Crystal; Space group; Case; Method; Remark; Result; observed
orthorhombic BaMgTe₂O₇; #40; -; r²SCANh; -; "calculated largest Eg near the Fermi energy 3.602 eV; calculated highest occupied to lowest unoccupied eigenvalue gap 3.602 eV"; -
monoclinic Cd₂Zn₄S₃Se₃; #6; point defect V_Cd⁰ (site 2 of 2), simulation box of 24 atoms; DFT-PBEsol; -; "calculated largest Eg near the Fermi energy 1.280 eV; calculated highest occupied to lowest unoccupied eigenvalue gap 0.000 eV"; -
orthorhombic Sr₂SnO₄; #64; -; DD-RSH-CAM; -; "calculated largest Eg near the Fermi energy 6.218 eV; calculated highest occupied to lowest unoccupied eigenvalue gap 6.218 eV"; optical gap = 4.6 eV (roughly, at an unstated temperature, by optical absorption)
trigonal WMo₃S₆Te₂; #156; point defect Cr_Mo (site 1 of 3), 1/9 substitution; DFT-HSE06; -; "calculated largest Eg near the Fermi energy 0.486 eV; calculated highest occupied to lowest unoccupied eigenvalue gap 0.486 eV"; -
triclinic Tl₃Cu₃Ta₂S₈; #1; -; DFT-HSE06; -; "calculated largest Eg near the Fermi energy 2.885 eV; calculated highest occupied to lowest unoccupied eigenvalue gap 2.885 eV"; -
orthorhombic WMoSeTe₃; #25; -; DFT-HSE06; -; "calculated largest Eg near the Fermi energy 1.109 eV; calculated highest occupied to lowest unoccupied eigenvalue gap 1.109 eV"; -
tetragonal YScCu₂O₂Se₂; #99; -; RS-DDH; -; "calculated largest Eg near the Fermi energy 2.136 eV; calculated highest occupied to lowest unoccupied eigenvalue gap 2.136 eV"; -
wurtzite-derived Zn₂PN₃; -; point defect Co_P, 1/6 substitution; DD-RSH-CAM; -; "calculated largest Eg near the Fermi energy 3.137 eV; calculated highest occupied to lowest unoccupied eigenvalue gap 3.137 eV"; undoped Zn2PN3 (Cmc21): band gap = 3.8 eV (powder, 295 K, diffuse reflectance)
zircon-type LuVO₄; #141; point defect Cu_V, 1/6 substitution; CAM-B3LYP; doubtful; calculated largest Eg near the Fermi energy 4.608 eV; undoped LuVO4 (I41/amd): band gap = 3.87 eV (luminescence excitation spectra)
monoclinic Ga₃Al₅As₈; #6; point defect V_Al⁰ (site 3 of 5), simulation box of 32 atoms; DFT-HSE06; doubtful: the moment doesn't fit the electron count, so bands are partly filled on this k-mesh; "calculated largest Eg near the Fermi energy 1.244 eV; calculated highest occupied to lowest unoccupied eigenvalue gap 0.000 eV; total spin magnetic moment of the cell 1.5 μ_B; maximum local spin moment 0.301 μ_B"; -
cubic Cs₂KRhCl₆; #225; point defect Cs_K⁰, simulation box of 40 atoms; DD-RSH-CAM; -; "calculated largest Eg near the Fermi energy 6.011 eV; calculated highest occupied to lowest unoccupied eigenvalue gap 6.011 eV"; -
HP-Bi₂O₃; -; point defect Ge_Bi (3-fold site), 1/16 substitution; HISS; doubtful: the cell isn't fully relaxed; "calculated largest Eg near the Fermi energy 2.507 eV; calculated highest occupied to lowest unoccupied eigenvalue gap 2.507 eV; total spin magnetic moment of the cell 1 μ_B; maximum local spin moment 0.140 μ_B"; undoped Bi2O3 (P21/c): band gap = 2.8 eV (approximate)
monoclinic In₂Si₂O₇; #12; point defect Nb_Si, 25% Nb doping; HISS; doubtful: the result may have an error that comes from the set-up or the analysis; "calculated largest Eg near the Fermi energy 3.389 eV; calculated highest occupied to lowest unoccupied eigenvalue gap 1.898 eV"; -
monoclinic Ba₄Bi₂O; #11; -; DFT-PBEsol; -; "calculated largest Eg near the Fermi energy 0.575 eV; calculated highest occupied to lowest unoccupied eigenvalue gap 0.575 eV"; -
rhombohedral Al₇PAs₆; #160; point defect V_As⁰ (site 6 of 6), simulation box of 42 atoms; WC; doubtful: the moment doesn't fit the electron count, so bands are partly filled on this k-mesh; "calculated largest Eg near the Fermi energy 0.637 eV; calculated highest occupied to lowest unoccupied eigenvalue gap 0.000 eV"; -
rhombohedral Cd₂Zn₅S₅Se₂; #160; -; HISS; -; "calculated largest Eg near the Fermi energy 2.864 eV; calculated highest occupied to lowest unoccupied eigenvalue gap 2.864 eV"; -